We ran MVS on NaLiAg2HfS4 [P-42m, tetragonal] (-1% biaxial strain in the (001) plane) and found that its calculated min. direct gap is 3.221 eV.
When InGaAl2N4 [R3m, rhombohedral] is calculated with GGA-PBEsol, the calculated min. direct gap is 1.015 eV.
When ordered Cd0.5Zn0.5Te [P-4m2, tetragonal] is calculated with HISS, the calculated min. direct gap is 2.146 eV.
We ran HISS on CdS [Pmmn] and found that its calculated min. direct gap is 2.658 eV. In the lab, CdS (P63mc) shows a band gap of 2.4 eV (bulk).
We ran HSE06 hybrid DFT on In2Al2PAs3 [P3m1] and found that its calculated min. direct gap is 1.554 eV.
We ran HSE06 hybrid DFT on SrAg2SiS4 [I222] and found that its calculated min. direct gap is 2.141 eV.
We ran HSE06 hybrid DFT on tetragonal rutile SnO2 (-0.75% biaxial strain in the (100) plane) and found that its calculated min. direct gap is 2.888 eV. Experiment gives unstrained SnO2 (tetragonal, P42/mnm) a band gap of 3.6 eV.
When MgHgZnTe3 [Cm, monoclinic] is calculated with HISS, the calculated min. direct gap is 2.009 eV and the hole effective mass (harmonic mean over directions) is 0.287 m₀.
We ran revM11 on Cs2Te [Fm-3m, cubic] and found that its calculated min. direct gap is 5.913 eV. In experiments on Cs2Te (Pnma), the band gap is 3.3 eV.
When FeSi-type RuSi [P213, cubic] (-1% biaxial strain in the (111) plane) is calculated with HSE06 hybrid DFT, the calculated min. direct gap is 0.745 eV. Experiment gives unstrained RuSi (P213) a band gap of 0.31 eV (activated resistivity).
We ran HISS on CsLiGeF6 [P312] (+3% biaxial strain in the (0001) plane) and found that its calculated min. direct gap is 9.627 eV, its strain energy is 4.584 meV atom⁻¹ and its average of the two in-plane principal stresses (tension taken as positive) is 1.372 GPa.
When CaAg2S2 [I41/amd, tetragonal] is calculated with MS2, the calculated min. direct gap is 1.921 eV.
We ran WC on TiSiO4 [Cmmm, orthorhombic] (on the lattice of SnSiO4) and found that its calculated min. direct gap is 0.806 eV.
We ran HSE06 hybrid DFT on AlP [P42/mnm, tetragonal] (-3% biaxial strain in the (100) plane) and found that its calculated min. direct gap is 2.906 eV. In experiments on unstrained AlP (phase not stated), the smallest direct gap is 3.62 eV (77 K).
When C6N4 [P21/c, monoclinic] (at 1.5 GPa) is calculated with MS0, the calculated min. direct gap is 2.234 eV.
We ran LAK on scheelite-type HfSiO4 [I41/a] and found that its calculated min. direct gap is 5.713 eV.